NaBr [Fm-3m] (on the lattice of AgBr) was studied in r2SCAN, where its electron effective mass equals 0.32 m₀. Within PBEsol, δ-tungsten mononitride [P-6m2] is found to have a near-Fermi-level density of states (DOS, window half-width ≈ 0.2 eV) of 0.494 states/eV per atom and a mean magnitude of the group velocity on the Fermi surface of 7.261 10⁵ m/s. Within r2SCAN+D4, ordered GaAs0.75Sb0.25 [Cm] is found to have a calculated electronic band gap of 0.52 eV. In experiments on GaAs0.75Sb0.25 (alloy, F-43m), the band gap is 1.08 eV (film, 300 K, photoemission). Au3CuSn4 [Pmma] (+2% uniaxial strain along [001]) was studied in PBEsol, where its length of lattice vector a equals 5.435 Å, its lattice parameter b equals 4.172 Å, its lattice parameter c equals 15.26 Å, its mass per unit volume equals 10.84 g cm⁻³, its average distance from each atom to its closest neighbor equals 2.740 Å and its d_min(Cu–first shell) equals 2.668 Å. Within PET-MAD-S 1.6 (machine-learned potential), gallium(III) phosphate [I-4] is found to have an elastic stiffness constant C44 of 24.23 GPa, a Poisson's ratio (Voigt–Reuss–Hill average) of 0.192, a polycrystalline longitudinal sound velocity of 4.161 km/s, a transverse sound velocity vt of the polycrystalline aggregate of 2.570 km/s and an elastic Debye temperature θD of 343.6 K. CsCl-type CsAu [Pm-3m] (at 1 GPa) was studied in r2SCAN, where its volume equals 36.9 Å³/atom. Experimentally, CsAu (Pm-3m) at ambient pressure has a volume of 38.60 Å³/atom (293 K, diffraction). ordered In0.125Ga0.875Se0.5S0.5 [Cm] was studied in PBE+D3(BJ), where its calculated direct gap Eg,dir equals 1.067 eV. Within EAM (force field), Fe4Co3Pd [P4/mmm] is found to have an elastic stiffness constant C44 of 119.9 GPa. Within LDA, hcp Ag [P63/mmc] (remark: without LO-TO splitting) is found to have a highest-frequency Γ mode without LO–TO splitting of 187 cm^-1. stishovite (silicon(IV) oxide) [P4_2/mnm] was studied in BKS (force field), where its volume equals 7.6 Å³/atom. In the lab, SiO2 (P42/mnm) shows a volume of 7.75 Å³/atom (diffraction). TaRuPtCo [Pmmm] (at 7.5 GPa) was studied in LDA, where its near-Fermi-level density of states (DOS, window half-width ≈ 0.2 eV) equals 0.709 states/eV per atom and its mean magnitude of the group velocity on the Fermi surface equals 3.721 10⁵ m/s. Within PBE, ordered In0.5Al0.5Sb [R3m] is found to have a lowest ω_opt(Γ) (< 0 if imaginary) of 39.81 cm^-1. RbNiZn3F9 [P-6c2] was studied in PBE+U, where its volume equals 18.4 Å³/atom. Within r2SCAN, Ti3V2Ge3 [P6_3/mcm] is found to have a calculated electronic band gap of 0.00 eV. Within MACE-MPA-0 (machine-learned potential), Zn2Sc2O5 [P6_3/mmc] (-2.25% biaxial strain in the (11-20) plane, other dimensions held) is found to have an energy relative to the unstrained structure of 12.28 meV per atom and a mean in-plane normal stress in the tension-positive convention of -7.324 GPa. Within HSE06, dicopper selenide [R-3m] is found to have a calculated electronic band gap of 1.62 eV. Experimentally, Cu2Se (phase not stated) has a band gap of 1.4 eV.